brownmillerite Sr₂In₂O₅, +2.4% biaxial strain in the (100) plane by r2SCAN (remark: without LO-TO splitting) => highest Γ-point phonon frequency 638 1/cm
ZnO (F-43m), +1.6% biaxial strain in the (110) plane, other dimensions held by PBEsol => computed band gap Eg 0.55 eV; vs experimental value: unstrained ZnO (zinc blende, F-43m): band gap = 3.27 eV
HgAt2 (P42/nmc) by HSE06+D3 => computed band gap Eg 1.22 eV
CaPbTi₂O₆ (P4mm, tetragonal) by PBEsol => cell volume per atom 12.1 Å³ per atom
SnCd₂Te₃ (Ama2, orthorhombic) by r2SCAN => bulk modulus B 48 GPa
Sc₂CuAl₃ (Cm, monoclinic) by HSE06 => cell volume per atom 17.8 Å³ per atom
Sr2Li2MgO2Se2 (I4/mmm) by AK13 => mean high-frequency relative permittivity 3.943, directionally averaged long-wavelength refractive index 1.986, refractive index difference ne − no 0.038
Cu₂InAlS₂Se₂ (P1, triclinic) by HSE06 (remark: without LO-TO splitting) => highest Γ-point phonon frequency 423 1/cm
AcGaF₆ (R-3m, rhombohedral), at 12 GPa by r2SCAN (remark: without LO-TO splitting) => highest Γ-point phonon frequency 648 1/cm
RbNaIn₂Si₂ (P4mm, tetragonal) by r2SCAN => formation energy per atom -0.01 eV per atom
HgMg₄Se₂Te₃ (R3m, rhombohedral) by mBEEF => average electron effective mass 0.15 m0
La2PtCu (Amm2) by MACE-MPA-0 (machine-learned potential) => lowest optical-branch frequency at the BZ center (negative for an imaginary mode) 63.11 1/cm
KDyTe₂ (R-3m, rhombohedral) by PBEsol => lowest optical-branch frequency at the BZ center (negative for an imaginary mode) 88.80 1/cm
CdHgZn2S4 (R3m) by PBEsol => lowest optical-branch frequency at the BZ center (negative for an imaginary mode) 26.93 1/cm
Zn₂AsN₃ (Cmc2₁, orthorhombic) by PBEsol => cell volume per atom 11.4 Å³ per atom
ZrTiLiIn (P4mm, tetragonal) by PBEsol => bulk modulus B 85 GPa
Cd₂ZnSSe₂ (P3m1, trigonal) by LAK => computed Eg^dir 1.626 eV
Sc₄Fe₃RuIn₄ (Imm2, orthorhombic) by r2SCAN (remark: doubtful: the cell isn't fully relaxed) => net magnetization 0.46 μB/atom
Mg₄SnGeO₈ (F-43m, cubic) by PBEsol => average electron effective mass 0.29 m0
LuAlSi₂O₇ (C2, monoclinic) by r2SCAN => cell volume per atom 10.8 Å³ per atom
Cd₂Si₂PSb₂As (C2, monoclinic) by HISS+SOC => cell volume per atom 25.8 Å³ per atom
Sr₂Y (I4/mmm, tetragonal) by PBEsol => mass density 3.441 g/cm³, avg. NN distance rNN 3.790 angstrom, cell length a 3.906 angstrom, c lattice constant 16.71 angstrom, avg. NN distance at the Y site (12 neighbors) 3.829 angstrom
elemental chlorine (Cmce, orthorhombic), at 2 GPa by rVV10 => cell volume per atom 23.0 Å³ per atom; vs experimental value: Cl (Cmce) at ambient pressure: volume = 28.35 Å³/atom (100 K, diffraction)
In₃Ga₂P₂Sb₃ (C2, monoclinic), +1.6% biaxial strain in the (010) plane, other dimensions held by PBEsol (remark: without LO-TO splitting) => highest Γ-point phonon frequency 315 1/cm